Calculated properties

- zincblende aluminum phosphide, +2.4% biaxial strain in the (001) plane, other dimensions held: GW (G0W0@PBE) calculated energy band gap 2.23 eV; vs experiment: unstrained AlP (F-43m): band gap = 2.45 eV (300 K, indirect absorption edge)